Computed values

We ran evGW0@r2SCAN on ordered In₀.₂₅Ga₀.₅Al₀.₂₅As (Pmm2) and found that its calculated direct gap Eg,dir is 1.485 eV.
We ran r2SCAN on Ra₄TeSeF₄ (Cmmm) and found that its volume per atom is 28.0 Å^3/atom.
We ran MS-B86bl on niggliite (PtSn) and found that its DOS within ~0.4 eV of EF is 0.366 states/eV per atom.
We ran r2SCAN on ordered Sr₀.₇₅Ca₁.₂₅NF (Cm) and found that its mean electronic dielectric constant ε∞ is 4.106 and its long-wavelength refractive index n∞ averaged over polarisation directions is 2.026.
When Nb₃Ru (Pm3̄n) is calculated with r2SCAN, the dimensionless electron–phonon coupling λel-ph is 0.547 and the electron mean free path λ (300 K) is 4.067 nm.
We ran HSE06 on ordered Ge₀.₁₂₅Si₀.₈₇₅ (Cm) (-2.4% (001) biaxial strain) (remark: without LO-TO splitting) and found that its highest phonon wavenumber at q = 0 (without LO–TO splitting) is 541 1/cm.
We ran HSE06 on HfIrPtNi (Pmmm) (remark: without LO-TO splitting) and found that its highest phonon wavenumber at q = 0 (without LO–TO splitting) is 212 1/cm.
When SrAuGa₃ (I4mm) is calculated with OFR2, the volume per atom is 20.5 Å^3/atom.
When MgGa₂SiO₆ (R3) is calculated with r2SCAN+D3(BJ), the frequency of the lowest Γ-point optical mode (negative values denote imaginary frequencies) is 192.7 1/cm, the mean electronic dielectric constant ε∞ is 3.509, the long-wavelength refractive index n∞ averaged over polarisation directions is 1.873 and the linear birefringence (e-ray index minus o-ray index) is -0.024.
We ran r2SCAN+D4 on K₃NaAg₂Te₃ (Amm2) and found that its volume per atom is 29.6 Å^3/atom.
When W₃Ag (Cmmm) is calculated with vdW-DF-cx, the DOS within ~0.2 eV of EF is 0.612 states/eV per atom and the mean Fermi velocity ⟨vF⟩ is 5.444 10⁵ m/s.
When 2H-SnS2 (P-3m1) (+1.6% biaxial strain in the (10-10) plane) is calculated with BEEF-vdW, the strain energy per atom is 2.319 meV atom⁻¹ and the mean in-plane stress σ∥ (positive = tensile) is 0.917 GPa.
We ran BLYP on LiRuF₆ (P312) and found that its magnetic moment is 0.38 μB per atom.
We ran rVV10 on Zr3S2SeTe3 (R3) and found that its volume per atom is 27.8 Å^3/atom.
When LuAlSi₂O₇ (C2) is calculated with PBE0, the calculated direct gap Eg,dir is 7.487 eV.
When ZnSbAs₂ (Cm) is calculated with HISS (remark: doubtful), the mean Fermi velocity ⟨vF⟩ is 9.146 10⁵ m/s.
We ran PET-OMAD-S (machine-learned potential) on PdSb₂ (Pnnm) (+2.4% strain along the [010] axis, no transverse cell relaxation) and found that its strain energy per atom is 6.227 meV atom⁻¹ and its uniaxial normal stress (compression negative) is 3.503 GPa.
We ran MS-B86bl on KMg2BO3Cl2 (R32) and found that its conduction-band effective mass is 0.54 m_e.
When In3Ga3SSe5 (Cm) is calculated with rVV10, the volume per atom is 27.7 Å^3/atom.
We ran HSE06 on K2NaTlI4 (P2/m) and found that its calculated band gap is 4.13 eV.
When CaClI (C2/m) (+3% strain along the [001] axis, no transverse cell relaxation) is calculated with HSE06+D3, the calculated direct gap Eg,dir is 5.361 eV, the strain energy per atom is 2.952 meV atom⁻¹ and the uniaxial normal stress (compression negative) is 0.953 GPa.
We ran MACE-MPA-0 (machine-learned potential) on C₃GeSi₁₀ (R3m) and found that its polycrystalline shear modulus in the Voigt-Reuss-Hill approximation is 37.61 GPa, its Young's modulus (Voigt–Reuss–Hill average) is 98.31 GPa, its C11 is 112.5 GPa, its C12 is 48.75 GPa, its C13 is 66.48 GPa and its C33 is 225.0 GPa.
When V₂In (I4/mmm) (+1.5% uniaxial strain parallel to [001]) is calculated with optB88-vdW, the volume per atom is 16.2 Å^3/atom.
When Sr₂AuP (Fm3̄m) is calculated with PBEsol (remark: doubtful), the mean electronic dielectric constant ε∞ is 22.84 and the long-wavelength refractive index n∞ averaged over polarisation directions is 4.780.
We ran r2SCAN on ordered Cs₁.₅Na₀.₅Mo₀.₅W₀.₅O₄ (P3m1) and found that its largest normal-mode wavenumber at the simulation cell's Brillouin-zone center is 939.7 1/cm and its enthalpy of mixing ΔH_mix from the P3̄m1 end members Cs₃NaMo₂O₈ and Cs₃NaW₂O₈ is 0.023 meV atom⁻¹.
When NaAlSbH (R3m) is calculated with HSE06, the calculated band gap is 1.90 eV.
When Ti3Sn (Pm-3m) (+0.5% uniaxial strain along [111]) is calculated with rSCAN (remark: doubtful), the mean Fermi velocity ⟨vF⟩ is 1.882 10⁵ m/s.
We ran PET-OMAD-S (machine-learned potential) on RuRh₃Ga₄ (P4/mmm) and found that its volume per atom is 13.3 Å^3/atom.
We ran revPBE0 on ZrSi₂O₆ (P3̄1m) and found that its calculated direct gap Eg,dir is 6.492 eV.
When Heusler TiCo₂Al (Fm3̄m) is calculated with r2SCAN, the DOS within ~0.2 eV of EF is 0.294 states/eV per atom, the mean Fermi velocity ⟨vF⟩ is 4.583 10⁵ m/s, the spin polarization around the Fermi energy is 98.96 % and the largest on-site spin moment is 0.817 μ_B. In the lab, TiCo2Al (Fm-3m) shows an ordered moment of 0.35 μB (for Co).
When W₂SiP (P4mm) is calculated with PBEsol, the volume per atom is 13.7 Å^3/atom.
We ran PBEsol on Cd₇Sn (Fm3̄m) (same cell size and shape as Ag₇Sn) and found that its DOS within ~0.2 eV of EF is 0.303 states/eV per atom.